## CsLi17Nb18O36 (P-3)
r²SCAN results
volume: 10.3 Å³ per atom

## trigonal Zr15Ge6C10 (P-3m1, trigonal)
r²SCAN results
volume: 15.6 Å³ per atom

## rhombohedral Ba2AlTaO6 (R-3m, rhombohedral)
r²SCAN results
volume: 13.4 Å³ per atom

## cubic Ag2AuAl (F-43m, cubic)
r²SCAN results
volume: 16.7 Å³ per atom

## tetragonal Cs2RbLi2Te2 (I4/mmm, tetragonal)
r2SCAN+rVV10 results
volume: 41.8 Å³ per atom

## WMoSe4 (Pm)
r2SCAN+rVV10 results
volume: 20.7 Å³ per atom

## pyrochlore Gd2Hf2O7
r²SCAN results
volume: 13.3 Å³ per atom

## tetragonal ordered HgSn0.5Si0.5As2 (I-4, tetragonal)
r2SCAN+rVV10 results
volume: 25.9 Å³ per atom

## Cu2MgHfTe4 (P-42m)
r2SCAN+rVV10 results
volume: 29.3 Å³ per atom

## monoclinic LiCuSiS3 (Cc, monoclinic)
r2SCAN+rVV10 results
volume: 18.1 Å³ per atom

## tetragonal GeO2 (I4/m, tetragonal)
HSE results
volume: 9.8 Å³ per atom
expt.: GeO2 (P42/mnm): volume 9.26 Å³/atom (diffraction)

## beta-Mg3As2 (P-3m1, trigonal)
r²SCAN results
volume: 21.1 Å³ per atom
expt.: Mg3As2 (Pn-3m): volume 22.70 Å³/atom (diffraction)

## triclinic Li11CuMo6O24 (P1, triclinic)
HSE results
volume: 13.7 Å³ per atom

## tetragonal ordered CdSe0.2S0.8 (I4/m, tetragonal)
r²SCAN results
volume: 20.8 Å³ per atom

## Sr2TiGeO6 (Fm-3m)
HSE results
volume: 11.3 Å³ per atom

## monoclinic NaTaTe2 (P2_1/m, monoclinic)
r2SCAN+rVV10 results
volume: 24.9 Å³ per atom

## V2O5 (Cc)
r²SCAN results
volume: 13.5 Å³ per atom
expt.: V2O5 (Pmmn): volume 12.65 Å³/atom (diffraction)

## BeSi4O9 (P-1)
HSE results
volume: 13.4 Å³ per atom

## trigonal Y4O4NF (P-3m1, trigonal)
r2SCAN+rVV10 results
volume: 14.0 Å³ per atom

## Bi3B4Br5 (R3)
r2SCAN+rVV10 results
volume: 27.1 Å³ per atom

## cubic Zn27Se26 (F-43m, cubic)
r²SCAN results
volume: 22.7 Å³ per atom

## L12 Cu3Ag
r²SCAN results
volume: 12.9 Å³ per atom

## monoclinic Y2AlSi (P2_1/m, monoclinic)
GGA-PBEsol results
volume: 22.8 Å³ per atom

## hexagonal HfZr2N2Te (P6_3/mmc, hexagonal)
r²SCAN results
volume: 15.3 Å³ per atom

## monoclinic NiSi3 (P2_1/m, monoclinic)
r2SCAN+rVV10 results
volume: 13.9 Å³ per atom

## orthorhombic ThRh2As (Pnma, orthorhombic)
r²SCAN results
volume: 18.5 Å³ per atom

## tetragonal Sr3Ge2 (P4/mbm, tetragonal)
r²SCAN results
volume: 32.3 Å³ per atom

## hexagonal NaCu4Rh8O16 (P-6m2, hexagonal)
r²SCAN results
volume: 12.6 Å³ per atom

## orthorhombic NaSrCaSiO4F (Ima2, orthorhombic)
r²SCAN results
volume: 12.3 Å³ per atom

## antiperovskite Fe3PdN
r²SCAN results
volume: 11.4 Å³ per atom

## La4Te3 (I-43d)
r2SCAN+rVV10 results
volume: 31.5 Å³ per atom

## triclinic SrMn3InAl7Te16 (P1, triclinic)
HSE results
volume: 33.6 Å³ per atom